Computed values

Calculations on P4S3 (space group No. 160) with r²SCAN+rVV10 yield a calculated EP at the smallest direct gap of 0.00 eV. With scattering in proportion to the density of states in r²SCAN with spin-orbit coupling, we obtain for PbRbSb (space group No. 44) (temperature: 600, doping: 20) an n-type Seebeck coefficient S (n = 10²⁰ cm⁻³, T = 600 K, scattering rate ∝ DOS) of -167 uV/K and a thermopower at p = 10²⁰ cm⁻³ and T = 600 K with a scattering rate proportional to the density of states of 143 uV/K. With r2SCAN meta-GGA, we obtain for NiZn (space group No. 65) a mean atomic volume of 12 Å³ per atom. Experimentally, NiZn (Pm-3m) has a volume of 12.30 Å³/atom (diffraction). Calculations on defect chalcopyrite In2Te4Zn with r²SCAN+rVV10 with independent particles and HSE06's gap, at long wavelengths yield an independent-particle birefringence Δn in the long-wavelength limit of 0.056 and a zero-frequency IPA refractive index n(0) of 2.94.